Computed values

zinc blende aluminum nitride by PBEsol => volume 10 Å³ per atom [measured: AlN (P63mc): volume 10.43 Å³/atom (diffraction)]
cubic BaZrO3 [Pm-3m], +1.6% biaxial strain in the (110) plane by CHGNet 0.3.0 (machine-learned potential) => volume 16 Å³ per atom [measured: unstrained BaZrO3 (Pm-3m): volume 14.73 Å³/atom (diffraction)]
Si7C [P-43m, #215], ε_biax = -0.8% in the (111) plane by PBEsol => volume 17 Å³ per atom
V5B2Si [I4/mcm, #140], -1% uniaxial deformation along [001] by r2SCAN => volume 11 Å³ per atom [measured: unstrained V5B2Si (I4/mcm): volume 11.38 Å³/atom (diffraction)]
YInGaSb3 [C2/m, #12] by PET-OMat-S (machine-learned potential) => volume 27 Å³ per atom
MAX-phase Nb2CGe by PET-OMat-S (machine-learned potential) => volume 15 Å³ per atom
rock salt palladium hydride, ε_biax = +1.6% in the (001) plane by MACE-MPA-0 (machine-learned potential) => volume 9 Å³ per atom [measured: unstrained PdH (Fm-3m): volume 8.52 Å³/atom (diffraction)]
Li4Sc5Cr2 [Pbam, #55] by PBE => volume 20 Å³ per atom
ScAlCO [R-3m, #166] by SevenNet-l3i5 (machine-learned potential) => volume 12 Å³ per atom [measured: volume 11.55 Å³/atom (293 K, diffraction)]
HfTi2 [C2/m, #12], +2.4% uniaxial deformation along [001] by PET-OMat-S (machine-learned potential) => volume 19 Å³ per atom
vanadium monoxide (VO) [R-3m, #166], -1% uniaxial deformation along [0001] by PBE+U => volume 10 Å³ per atom [measured: unstrained VO (Fm-3m): volume 8.74 Å³/atom (diffraction)]
Ta5V2C6Si [R3m, #160], ε_biax = +1% in the (0001) plane by r2SCAN => volume 12 Å³ per atom